Calculated properties

Q: What does r2SCAN+rVV10 give for Ba₄P₂O (#139)?
A: The calculated band-gap energy is 0.92 eV.

Q: What does r²SCAN give for IrMoTa₂ (#225)?
A: The calculated band-gap energy is 0.00 eV.

Task: estimate the PBEsol+DMFT at 600 K with a fixed double counting result for TiCr₃Cu₂S₈ (#166).
Answer: percentage of magnetic-ion-derived states at the poorer edge of the DMFT gap Eg, reported as 0 if Eg is zero or set by a wide band 0.00 %

Experimentally, CuCrO2 (R-3m) has an ordered moment of 2.8 μB (single crystal, for Cr, 5 K, neutron diffraction).
Task: estimate the r2SCAN+U result for 2H-cuprous chromite.
Answer: maximum local magnetic moment 2.44 Bohr magnetons, net magnetization 0.00 T and energy of the lowest non-ferromagnetic order relative to the ferromagnetic state -7 meV per magnetic atom

Task: estimate the r²SCAN result for Mn₅NdSr₄O₁₅ (#12).
Answer: modulus of rigidity (G) 123 GPa and Young's modulus E 304 GPa

Task: estimate the r²SCAN result for lithium rhodanide (#62).
Answer: formation energy -0.45 eV atom⁻¹

Q: What does HSE06 give for ZrHf₂N₄ (#63)?
A: The calculated minimum direct energy gap is 1.01 eV, the ρ_calc is 10.03 g/cm³ and the energy relative to competing phases is 7 meV atom⁻¹.

Task: estimate the r2SCAN+rVV10 result for phosphonium bromide (#129).
Answer: magnetic moment per atom 0.00 μB per atom